Simulation summary

| crystal | space group | case | functional | remark | result | experimental value |
|---|---|---|---|---|---|---|
| Pb$_2$Ge$_3$C | Imm2, orthorhombic | - | r2SCAN meta-GGA | - | mean atomic volume 24.1 Å3/atom | - |
| WVO$_4$ (tungsten vanadium oxide) | Imm2, orthorhombic | - | SCAN+rVV10 | - | electronic DOS in a window of about ±0.2 eV centered on the Fermi energy 0.226 states/eV per atom; DOS spin polarization near E$_F$ 32.23 %; maximum local spin moment 1.892 μB | - |
| rhombohedral perovskite potassium niobate | - | +1.5% uniaxial deformation along [1-100], cell otherwise fixed | r2SCAN meta-GGA | without LO-TO splitting | top zone-centre optical mode 592 cm-1 | unstrained KNbO3 (R3m): highest zone-centre phonon 600 cm⁻¹ (A1(TO) frequency) |
| Ca$_2$O$_2$BrCl | C2/m, monoclinic | - | rVV10 | - | G$_H$ 11.81 GPa; VRH Young's modulus 31.42 GPa; Γ-point frequency of the computational cell's topmost phonon branch 809.1 cm-1; energy relative to the composition-weighted average of CaOCl and CaOBr in their C2/m forms -0.743 meV/atom; ν$_H$ 0.331 | - |
| Ta$_4$ZrNbW$_2$Co$_4$ | Amm2, orthorhombic | +0.75% biaxial strain parallel to (001) | r2SCAN meta-GGA | - | maximum first-shell bond length around niobium 3.232 Å; out-of-plane strain normal to (001) -0.825 % | - |
| VHfNbC$_3$ (vanadium hafnium niobium carbide) | P-3m1, trigonal | - | r2SCAN+SOC | - | electronic DOS in a window of about ±0.4 eV centered on the Fermi energy 0.357 states/eV per atom | - |
| GaIn3N4 | Pmn21 | - | DFT (PBEsol) | - | formation energy from the elements -0.13 eV atom⁻¹ | - |
| spinel MgV2O4 | Fd-3m | +2% biaxial strain in the (001) plane | r2SCAN-L | not the ground state | magnetic moment 0.57 μ_B/atom | - |
| Ba2MgF6 | I4/mmm | +1.5% biaxial strain in the (001) plane | DFT (PBEsol) | - | static ε$_r$ 18.9 | - |
| YScZnAg | P4mm | - | PET-MAD-S 1.6 (machine-learned potential) | - | minimum optical phonon frequency ω$_{min}$ at the Γ point (imaginary modes negative) 96.71 cm-1 | - |
| MgCdTe$_2$ (magnesium cadmium telluride) | R3m, rhombohedral | - | revM06 | - | mean atomic volume 34.0 Å3/atom | - |
| calcium nitride chloride | P6$_3$/mmc, hexagonal | - | evGW@r2SCAN | - | calculated lowest direct bandgap 4.487 eV | - |